Calculated properties

Within DFT (PBE), triclinic B3C6P2N (#1) (remark: doubtful: it includes the strain energy of another functional's geometry) is found to have an E_f of 0.14 eV/atom.
Within DFT (PBE), a (110)-oriented surface of tetragonal MoGeSi (#107) (film thickness 7.0 Å) is found to have an electron work function of 4.22 eV.
PtNiGeSi (P21/m) was studied in DFT (PBEsol), where its atomic volume equals 14.1 Å^3/atom.
Within DFT (PBE), Hg substituting for Ga (next to 3 As and 1 Sb) in In2GaSbAs2 (P3m1) (1 in 6) is found to have a substitution energy E_sub of 0.69 eV.
Within DFT (PBE), As substituting for Te in wurtzite CdTe (P63mc) (1 in 18) is found to have a substitution energy E_sub of 1.46 eV.
γ-TiCu (#129) was studied in vdW-DF-cx, where its atomic volume equals 13.9 Å^3/atom. When it is measured, the volume is 14.22 Å³/atom (diffraction).
The (111) surface of L12 MnPt3 (Pm-3m) (9.1 Å film) was studied in DFT (PBE), where its total magnetic moment per atom equals 1.12 μ_B/atom.
Within SevenNet-0+D3(BJ) (machine-learned potential), tetragonal GaPO4 (gallium orthophosphate) (#82) is found to have an atomic volume of 14.8 Å^3/atom. Experimentally, GaPO4 (P3121) has a volume of 12.60 Å³/atom (173 K, diffraction).
A (100)-oriented surface of orthorhombic indium gallium aluminum antimonide In2GaAl2Sb5 (#44) (film thickness 4.5 Å) was studied in DFT (PBEsol), where its electron affinity (EA) equals 3.63 eV.
Within DFT (PBEsol), GaAs (gallium(III) arsenide) is found to have an E_f of -0.31 eV/atom. Experimentally, GaAs (F-43m) has a formation enthalpy of -71 kJ/mol (298 K).
Within DFT (PBEsol), a lead dopant on a gallium site in tetragonal copper indium gallium selenide Cu2InGaSe4 (#82) (1/4 substitution) (remark: doubtful) is found to have a relative change in mean atomic volume of 2.885 %.
orthorhombic hafnium zirconium nitride Hf5Zr2N7 (#71) was studied in MACE-MPA-0 (machine-learned potential), where its compression modulus equals 270 GPa.
Within DFT (PBE), Sn substituting for Al (11-fold site) in Cu2Al3 (P-3m1) (11.1% Sn) is found to have a D(E) averaged from about 0.4 eV below to about 0.4 eV above E_F of 0.326 states/eV per atom.
Within DFT (PBE), a neutral Mg vacancy in MgO (I4/mmm) (under -1.2% of biaxial strain in the (001) plane, 32-atom cell, Mg-rich) is found to have an energy of formation of 8.21 eV.
A nitrogen dopant on a carbon site (site 6 of 7) in 21R-carborundum (N doping level: 4.76%) was studied in DFT (PBEsol), where its lattice parameter along the a axis equals 3.073 Å, its cell length c equals 52.75 Å, its mean distance between the dopant and its 4 nearest neighbours equals 1.900 Å and its relative change in mean atomic volume equals -0.527 %.
inverse perovskite Ca3SnO was studied in B3LYP, where its computed band-gap energy equals 0.83 eV.
ZrO2 (Pca21) was studied in DFT (PBEsol), where its computed band-gap energy equals 3.86 eV. As measured, ZrO2 (P21/c) has a band gap of 5.5 eV.
Within WC, the (100) surface of TiSiO4 (Cmmm) (9.4 Å film) is found to have a computed band-gap energy of 0.67 eV.
Within optB86b-vdW, a neutral monovacancy (site 2 of 2) in rhombohedral C (carbon) (#166) (36-atom supercell, referenced to the pure elements) (remark: doubtful: it includes the strain energy of another functional's geometry) is found to have an energy of formation of 7.83 eV.
A neutral tantalum-on-niobium antisite in trigonal vanadium tantalum niobium carbide VTaNbC3 (#156) (supercell size: 24 atoms) was studied in r2SCAN meta-GGA, where its average nearest-neighbor outward relaxation at the defect site equals -0.012 Å and its maximum atomic displacement in the host lattice equals 0.099 Å.
Within PBE+D3(BJ), P substituting for S in W2SSe3 (P-3m1) (16.7% P) (remark: doubtful) is found to have a net spin magnetic moment per cell of 0.122 Bohr magnetons and a maximum spin magnetic moment on a single atom of 0.016 Bohr magnetons.
Within DFT (PBEsol), the (10-10) surface of Ti (P6/mmm) (6.6 Å film) is found to have an electron work function of 3.64 eV. As measured, Ti (P63/mmc) has a work function of 4.33 eV.
A (101) surface slab of TiSb2 (titanium diantimonide) (thickness of about 11 Å, with substitution of the outermost Sb by Al) was studied in DFT-LDA, where its D(E) averaged from about 0.2 eV below to about 0.2 eV above E_F equals 0.599 states/eV per atom.
Within DFT-LDA, orthorhombic Pd-Cu-In compound Pd3Cu3In2 (#25) (remark: doubtful: it includes the strain energy of another functional's geometry) is found to have an E_f of -0.28 eV/atom.
A (010)-oriented surface of orthorhombic CoNiGeSi (#31) (film thickness 5.3 Å) was studied in r2SCAN meta-GGA, where its D(E) averaged from about 0.2 eV below to about 0.2 eV above E_F equals 0.842 states/eV per atom.
Within DFT (PBE), a (010)-oriented surface of orthorhombic Pt-Cu-Sn compound PtCuSn2 (#58) (film thickness 14.1 Å) is found to have a computed band-gap energy of 0.00 eV.
Within SevenNet-0 (machine-learned potential), a neutral tungsten vacancy in rhombohedral tungsten titanium carbide WTiC2 (#166) (28-atom supercell, referenced to the pure elements) is found to have an energy of formation of 3.03 eV.
Within DFT-LDA, monoclinic Au-Al compound AuAl (#11) is found to have a D(E) averaged from about 0.4 eV below to about 0.4 eV above E_F of 0.260 states/eV per atom.
The (10-10) surface of w-BN (P63mc) (4.4 Å film) was studied in PW91 (remark: doubtful: it includes the strain energy of another functional's geometry), where its surface energy equals 0.22 J m⁻².
Within DFT (PBE), a tellurium dopant on a phosphorus site in trigonal MoP (molybdenum monophosphide) (#156) (1/18 substitution) is found to have a D(E) averaged from about 0.4 eV below to about 0.4 eV above E_F of 0.406 states/eV per atom.
Within CHGNet 0.3.0 (machine-learned potential), a (010)-oriented surface of monoclinic cadmium tantalum vanadium oxide CdTaVO6 (#8) (film thickness 3.7 Å) is found to have a surface energy of 0.42 J m⁻².
A (110)-oriented surface of chromium orthovanadate-III (film thickness 13.8 Å) was studied in DFT (PBEsol), where its electron affinity (EA) equals 4.69 eV.